Computed values

Within PBEsol, intermetallic YSc [P-6m2, no. 187] (+1.5% uniaxial strain along [0001], other dimensions held) is found to have a near-Fermi-level density of states (DOS, window half-width ≈ 0.2 eV) of 1.975 states/eV per atom, a Fermi-surface average of vF of 2.491 10⁵ m/s, a strain energy Es of 1.993 meV atom⁻¹ and a σ_uniaxial (tensile > 0) of 1.345 GPa.
GaCuSiO4 [Cc, no. 9] (-1% biaxial strain in the (001) plane) was studied in SevenNet-l3i5 (machine-learned potential) (remark: doubtful: it relaxed to a cell whose proportions differ from the given one's by over 8%), where its strain energy Es equals 0.991 meV atom⁻¹ and its average of the two in-plane principal stresses (tension taken as positive) equals -1.349 GPa.
Within SevenNet-0 (machine-learned potential), intermetallic WTaAg2 [Imm2, no. 44] (at 12 GPa) (remark: doubtful: it relaxed to a cell whose proportions differ from the given one's by over 8%) is found to have a mean atomic volume of 16.2 Å³ per atom.
Within PBE, Pb2SSe [R-3m, no. 166] (+4.5% shear strain between [1-100] and [0001]) (remark: without LO-TO splitting) is found to have a maximum zone-center phonon frequency (no LO-TO splitting) of 191 cm-1.
Within PBE+D3(BJ), CdTe (cadmium telluride) [P6_3/mmc, no. 194] is found to have a calculated energy band gap of 0.00 eV. When CdTe (F-43m) is measured, the band gap is 1.44 eV.
Within PW91+U, cubic perovskite TiBaO3 (+1% uniaxial strain along [110], other dimensions held) is found to have an effective mass of electrons of 0.67 m₀. As measured, unstrained TiBaO3 (phase not stated) has an electron mass of 10 m_e (smallest effective mass, slightly oxygen-deficient).
intermetallic TiPt2Pd [P4mm, no. 99] (on the lattice of TiCo2Pd) was studied in PBE, where its lowest Γ-point phonon frequency excluding acoustic modes (imaginary reported as negative) equals 107.1 cm-1.
Within PBE+U, Gd2Ir5B4 (gadolinium iridium boride) [Pbam, no. 55] is found to have a total magnetic moment per atom of 1.28 μ_B/atom.
SnGeSi [P-3m1] (-0.75% uniaxial strain along [11-20]) was studied in PET-OMAD-S (machine-learned potential), where its mean atomic volume equals 25.3 Å³ per atom.
Fe5CuSe6 (iron copper selenide) [R-3, no. 148] (on the lattice of Mn5CuSe6) was studied in PBE, where its mean nearest-neighbour distance equals 2.528 Å and its mean bond length between the Fe site and its 8 nearest neighbours equals 2.725 Å.
Within MACE-MPA-0+D3(BJ) (machine-learned potential), LaY2LuO6 [Pm] (remark: without LO-TO splitting) is found to have a maximum zone-center phonon frequency (no LO-TO splitting) of 567 cm-1.
Within HSE06@PBE, a sheet of ZnBi2Te4 (+1.2% biaxial strain in its plane) is found to have a calculated lowest direct band-gap energy E_dir of 1.472 eV.
rocksalt AgCl [Fm-3m, no. 225] was studied in PBEsol, where its mean atomic volume equals 20.3 Å³ per atom. In the lab, AgCl (Fm-3m) shows a volume of 21.33 Å³/atom (diffraction).
PdPtS2 (palladium platinum sulfide) [P-3m1, no. 164] was studied in PBEsol, where its formation energy equals -0.17 eV per atom.
Within MACE-MPA-0 (machine-learned potential), Sr2BiNbO6 (strontium bismuth niobium oxide) [P4/mmm, no. 123] (remark: without LO-TO splitting) is found to have a maximum zone-center phonon frequency (no LO-TO splitting) of 680 cm-1.
Within PET-OMAD-S (machine-learned potential), defect chalcopyrite CdIn2Se4 [I-4] (+1.2% biaxial strain in the (100) plane) is found to have a mean atomic volume of 28.5 Å³ per atom.